First-principles data

Calculations on CoAl (R-3m) with EAM (force field) (remark: doubtful: it relaxed to a cell whose proportions differ from the given one's by over 8%) yield a V/N of 13.6 Å³ per atom. With DFT (PBEsol), we obtain for RbZr2PCl6 (P4/mmm) a V/N of 24.7 Å³ per atom. Experiment gives Sn (I41/amd) a volume of 27.06 Å³/atom (298 K, diffraction). With r2SCAN meta-GGA, we obtain for simple cubic Sn a V/N of 28.6 Å³ per atom. In experiments on Ag (P63/mmc), the volume is 17.81 Å³/atom (diffraction). Calculations on hcp Ag (P63/mmc) with CHGNet 0.3.0 (machine-learned potential) yield a V/N of 18.0 Å³ per atom. With r2SCAN meta-GGA, we obtain for γ-Sn3N4 (pressurized to 3 GPa) a V/N of 13.0 Å³ per atom. Calculations on GaScN2 (Cm) with PET-MAD-S 1.6 (machine-learned potential) yield a V/N of 12.8 Å³ per atom. Calculations on CuAgCl2 (P-4m2) (at 3 GPa) with DFT (PBEsol) yield a V/N of 20.2 Å³ per atom. As measured, Li3VO4 (Pmn21) at ambient pressure has a volume of 10.65 Å³/atom (diffraction). With PET-MAD-S 1.6 (machine-learned potential), we obtain for Li3VO4 (Pmn21) (pressurized to 6 GPa) a V/N of 9.7 Å³ per atom. With Stillinger-Weber (force field), we obtain for ZnCd3Se4 (P-43m) a V/N of 26.4 Å³ per atom. With SevenNet-0 (machine-learned potential), we obtain for K2AgCoF6 (Fm-3m) a V/N of 15.2 Å³ per atom. Calculations on WGe2 (I4/mmm) ((100) biaxial strain, ε = +0.5%) with DFT (PBE) yield a V/N of 15.5 Å³ per atom. When GaP (F-43m) is measured, the volume is 20.24 Å³/atom (diffraction). With DFT (PBEsol), we obtain for wurtzite GaP (P63mc) a V/N of 20.1 Å³ per atom.